DFT results

Compound & Symmetry & Case & measured & Theory & Remark & Result \\
\hline
SiCoGe & Pnma & under uniaxial strain of -2% in the [010] direction & - & PET-OMat-S (machine-learned potential) & - & volume 14 Å³ per atom \\
NiCu6 & Fmmm & - & - & r2SCAN+rVV10 & doubtful: it includes the strain energy of another functional's geometry & formation energy 0.1 eV per atom \\
C$_{2}$H$_{5}$F$_{6}$N$_{2}$Sb & P2$_{1}$/c & - & - & r2SCAN+D3(BJ) & - & formation energy -1.3 eV per atom \\
La$_{6}$C$_{2}$BiSb & Fm$\bar{3}$m & - & - & mBEEF & - & density of states within about 0.2 eV of the Fermi level 0.722 states/eV per atom \\
In$_{4}$Co$_{3}$FeTi$_{8}$ & P1 & - & - & PET-OMAD-S (machine-learned potential) & - & volume 16 Å³ per atom \\
BiIrZr$_{6}$Sb & P$\bar{6}$2c & - & - & PET-OMat-S (machine-learned potential) & - & bulk modulus 108 GPa \\
Mn2Pd4InP & R-3m & - & - & PBEsol & - & volume 15 Å³ per atom \\
Pt5Ni3 & Cmmm & - & - & EAM (force field) & - & lowest optical phonon at the zone centre (negative if imaginary) 58.90 cm⁻¹ \\
D019 GaFe$_{3}$ & P6$_{3}$/mmc & under uniaxial strain of +1% in the [0001] direction & - & r2SCAN & - & calculated band gap 0.0 eV \\
AgPdSrAsSb & P4/nmm & - & - & r2SCAN+SOC & - & volume 23 Å³ per atom \\
C4H10N2O2 & Pnma & - & volume 10.03 Å³/atom (293 K, diffraction) & r2SCAN+D3(BJ) & - & volume 9 Å³ per atom \\
C4H9NO4Se & Pc & at 3 GPa & - & r2SCAN+D3(BJ) & - & calculated smallest direct gap 4.046 eV \\